When GeS (Pnma) is measured, the hole mass is 1.59 m_e (orthorhombic layered, along b, 77 K, ARPES).
Q: What does DFT (LDA) give for orthorhombic germanium monosulfide (space group Pnma, No. 62) (remark: doubtful: it relaxed to a cell whose proportions differ from the given one's by over 8%)?
A: The hole effective mass (harmonic mean over directions) is 0.328 m0 and the 50th-percentile optical transition energy is 3.156 eV.

Task: estimate the DFT-r2SCAN result for Sn2GeSi5 (space group Cmm2, No. 35).
Answer: hole effective mass (harmonic mean over directions) 0.160 m0

Q: What does DFT-PBEsol give for Sr2BiI (space group R-3m, No. 166)?
A: The hole effective mass (harmonic mean over directions) is 0.333 m0, the G_VRH is 13.38 GPa, the E_VRH is 33.59 GPa, the elastic constant C11 is 44.90 GPa and the elastic constant C12 is 15.02 GPa.

Q: What does DFT-PBEsol give for Ge3Si (space group C2/m, No. 12) (uniaxial strain ∥ [100]: +0.5%)?
A: The hole effective mass (harmonic mean over directions) is 0.082 m0.

Task: estimate the DFT-PBEsol result for orthorhombic iron disulfide (+2.4% [010] uniaxial strain, lateral dimensions fixed) (remark: doubtful).
Answer: hole effective mass (harmonic mean over directions) 0.908 m0

Q: What does DFT-r2SCAN give for YSc2In3N6 (space group Cm, No. 8) (remark: doubtful)?
A: The hole effective mass (harmonic mean over directions) is 0.701 m0.

Task: estimate the r²SCAN+rVV10 result for BP (boron phosphide) (space group P63/mmc, No. 194).
Answer: hole effective mass (harmonic mean over directions) 0.352 m0

Task: estimate the DFT-HSE06 result for BiCrCl6 (space group C2, No. 5).
Answer: hole effective mass (harmonic mean over directions) 2.982 m0 and highest spin moment of any atom 2.870 Bohr magnetons

Task: estimate the rVV10 result for C18H10Cl2O2S2 (space group P21/c, No. 14).
Answer: hole effective mass (harmonic mean over directions) 2.952 m0

Task: estimate the PBEsol+U result for MnSnF6 (space group P-1) (remark: doubtful).
Answer: hole effective mass (harmonic mean over directions) 2.235 m0

Q: What does LAK give for Mg2Ti2Ir2InAl (space group P-4m2, No. 115) (+1% equibiaxial strain in (001))?
A: The hole effective mass (harmonic mean over directions) is 0.653 m0 and the 50th-percentile optical transition energy is 2.842 eV.

Q: What does rev-vdW-DF2 give for MgPb5Se2Te4 (space group P3m1, No. 156)?
A: The hole effective mass (harmonic mean over directions) is 0.219 m0.

Q: What does MS2 give for FrCrSe2 (space group R-3m, No. 166)?
A: The hole effective mass (harmonic mean over directions) is 0.528 m0 and the highest spin moment of any atom is 3.041 Bohr magnetons.

Task: estimate the DFT-r2SCAN result for Rb4MoS4 (space group P-43m, No. 215).
Answer: hole effective mass (harmonic mean over directions) 2.356 m0 and highest spin moment of any atom 1.475 Bohr magnetons

Task: estimate the DFT-PBEsol result for Sr2BiSbO6 (space group R-3).
Answer: hole effective mass (harmonic mean over directions) 1.168 m0

Task: estimate the EV93 result for LiLa2AgO2Se2 (space group P-4m2).
Answer: hole effective mass (harmonic mean over directions) 0.623 m0

Q: What does DFT-PBEsol give for CsHBr2 (space group I4/mcm) (remark: doubtful)?
A: The hole effective mass (harmonic mean over directions) is 1.100 m0.

Task: estimate the DFT (LDA) result for Ga2Si2O7 (space group C2/m, No. 12).
Answer: hole effective mass (harmonic mean over directions) 1.529 m0

Q: What does HLE16 give for corundum-type In2O3 (space group R-3c) (+6.75% shear strain between [1-100] and [11-20]) (remark: doubtful)?
A: The hole effective mass (harmonic mean over directions) is 1.892 m0.

Task: estimate the TASK result for CaSiSeO6 (space group P312, No. 149) (remark: doubtful).
Answer: hole effective mass (harmonic mean over directions) 3.429 m0

Task: estimate the DFT-r2SCAN result for LiY2RuO6 (space group C2/m, No. 12).
Answer: hole effective mass (harmonic mean over directions) 1.836 m0 and highest spin moment of any atom 2.058 Bohr magnetons

Task: estimate the DFT-PBEsol result for BaSnCl4 (space group P4/mmm, No. 123).
Answer: hole effective mass (harmonic mean over directions) 1.280 m0, G_VRH 11.41 GPa, E_VRH 31.17 GPa, elastic constant C11 55.26 GPa and elastic constant C12 34.44 GPa

Q: What does DFT-PBEsol give for LaYAl2O6 (space group Imm2, No. 44) (remark: doubtful)?
A: The hole effective mass (harmonic mean over directions) is 1.020 m0.

Task: estimate the TASK result for Sc2Zn2O5 (space group P-3m1, No. 164) (remark: doubtful).
Answer: hole effective mass (harmonic mean over directions) 1.388 m0